Formula & Symmetry & Functional & Bulk modulus [GPa] & experiment \\
\hline
orthorhombic Ni2SiAs & Pmn2_1 & MACE-MPA-0 (machine-learned potential) & 150 & - \\
orthorhombic Ag3Cu3Sn2 & Pmm2 & MACE-MPA-0 (machine-learned potential) & 78 & - \\
zinc-blende cadmium selenide & F-43m & TPSS & 57 & CdSe (wurtzite, P63mc): bulk modulus = 53 GPa \\
MoAsBr & R3m & r²SCAN+rVV10 & 51 & - \\
Mg2Hg2S3Se & P3m1 & SevenNet-l3i5 (machine-learned potential) & 48 & - \\
cubic PbBi & Pm-3m & GGA-PBEsol & 51 & - \\
orthorhombic Sn5C3 & Pmm2 & PET-MAD-S 1.6 (machine-learned potential) & 94 & - \\
monoclinic Sn2GeSi3N8 & Pm & SevenNet-l3i5 (machine-learned potential) & 164 & - \\